formula & symmetry & case & theory & remark & electron work function [eV] & measured \\
\hline
(001) gold surface & - & t_film = 16.3 Å & GGA-PBEsol & - & 5.2 & work function 5.47 eV (fcc, single crystal, (001) face) \\
nickel hydride & - & (001) slab, thickness ~9 Å, Co replacing the outermost Ni atoms & LDA & - & 5.1 & - \\
GaAl2 & C2/c & (001) surface, 9.2 Å film & GGA-PBEsol & - & 4.1 & - \\
(100) Hf3Ge2 surface & No. 127 & t_film = 10.6 Å & GGA-PBE & - & 3.9 & - \\
(001) titanium mononitride surface & - & t_film = 14.9 Å & rev-vdW-DF2 & - & 3.2 & TiN (Fm-3m): work function 3.74 eV (approximate value) \\
CaCo2As2 & - & (101) slab, slab thickness of about 7 Å, surface indexed in the ordered cell & LDA & - & 4.7 & - \\
NiSi & - & (001) film, about 11 Å thick & LDA & - & 4.7 & - \\
(010) Mn2Fe3 surface & No. 69 & t_film = 7.8 Å & optB88-vdW & - & 4.7 & - \\
NbW2S3Se3 & No. 8 & 2D sheet, number of layers: 2 & r2SCAN+D3(BJ)-ATM & doubtful & 5.7 & - \\
(010) TaWMo surface & No. 42 & t_film = 6.9 Å & GGA-PBE & - & 4.8 & - \\
TiPtSe2Te2 & - & chlorine-on-tellurium substitution (next to 3 Ti) in a sheet, 1/8 substitution & GGA-PBEsol & doubtful & 5.1 & - \\
zinc(II) oxide & - & (110) slab, thickness ~9 Å, Ni replacing the outermost Zn atoms & LDA & - & 5.7 & - \\
(010) ordered Ta0.5Nb0.5P2 surface & No. 8 & t_film = 9.7 Å & GGA-PBE & - & 4.3 & - \\
(100) TiMoSi2 surface & No. 11 & t_film = 9.7 Å & vdW-DF-cx & - & 4.1 & - \\
SrCo2Ge2 & I4/mmm & (101) surface, 7.5 Å film & GGA-PBE & - & 4.0 & - \\
(110) HfTi2N3 surface & No. 139 & t_film = 8.7 Å & GGA-PBEsol & - & 2.5 & - \\
(110) PtCoGeSi surface & No. 99 & t_film = 7.0 Å & GGA-PBEsol & - & 5.0 & - \\
(11-20) Be2YNbSi2 surface & No. 164 & t_film = 3.7 Å & r²SCAN & - & 4.1 & - \\
(001) ZrNb surface & No. 11 & t_film = 5.7 Å & GGA-PBEsol & - & 3.4 & - \\
(010) ordered Ta0.5Nb0.5P surface & No. 8 & t_film = 8.4 Å & r2SCAN+rVV10 & - & 4.8 & - \\
(110) WNi4 surface & No. 87 & t_film = 12.0 Å & GGA-PBE & - & 4.3 & - \\
(110) niobium metal surface & - & t_film = 14.0 Å & GGA-PBE & - & 4.5 & work function 4.63 eV ((110) face) \\
(110) CsCl-type LuAu surface & - & t_film = 20.0 Å & r²SCAN & - & 3.7 & - \\
Fe3Al & Fm-3m & (110) surface, 8.1 Å film & LDA & - & 5.0 & - \\
(11-20) TaW2MoN4 surface & No. 156 & t_film = 4.3 Å & GGA-PBE & - & 4.0 & - \\
(11-20) PtCoO2 surface & No. 166 & t_film = 4.3 Å & rev-vdW-DF2 & - & 5.0 & - \\
(010) TiTaO4 surface & No. 65 & t_film = 13.5 Å & r2SCAN+rVV10 & - & 4.3 & - \\
(111) aluminum surface & - & t_film = 6.9 Å & r²SCAN & - & 3.9 & work function 4.26 eV (fcc, (111) face, photoelectric) \\
(110) WNi surface & No. 123 & t_film = 7.5 Å & GGA-PBEsol & - & 4.5 & - \\
(110) FeCo3B2 surface & No. 42 & t_film = 5.5 Å & GGA-PBE & - & 4.6 & - \\
zirconium monocarbide & - & (001) slab, thickness ~9 Å, Ta replacing the outermost Zr atoms & GGA-PBE & doubtful & 4.0 & - \\
(11-20) PtPdSi4 surface & No. 166 & t_film = 4.4 Å & GGA-PBE & - & 4.6 & - \\